Simulation summary

* D022 TiAl3, In(Ti), 1 out of 16: optB86b-vdW DOS near E_F (about ±0.4 eV) 0.459 states/eV per atom
* TiTa2Mo5 [I4/mmm], neutral Ti(Ta), 32-site supercell: r2SCAN+SOC DOS near E_F (about ±0.4 eV) 0.861 states/eV per atom
* Zr4AlGe7 [C2], neutral Va(Ge) (site 3 of 5), 48-site supercell: DFT-HSE06 DOS near E_F (about ±0.4 eV) 0.227 states/eV per atom
* TiNb6Ga [Amm2], Mo substituting for Ti, 1 in 4: r2SCAN+rVV10 DOS near E_F (about ±0.4 eV) 0.964 states/eV per atom
* Hf4IrAu [P4/mmm]: DFT-r2SCAN DOS near E_F (about ±0.4 eV) 0.519 states/eV per atom
* Fe3Al [Fm-3m]: DFT (LDA) DOS near E_F (about ±0.4 eV) 1.149 states/eV per atom, spin polarisation of the electronic states near the Fermi level -0.22 %, largest atomic spin magnetic moment 2.237 μ_B; vs measured: ordered moment = 2.18 μB (for Fe)
* Ba4MgIn [P4/mmm]: DFT-r2SCAN DOS near E_F (about ±0.4 eV) 0.968 states/eV per atom
* Y6BiP2Te3 [P-1], neutral H(i), 36-site supercell: DFT-r2SCAN DOS near E_F (about ±0.4 eV) 0.297 states/eV per atom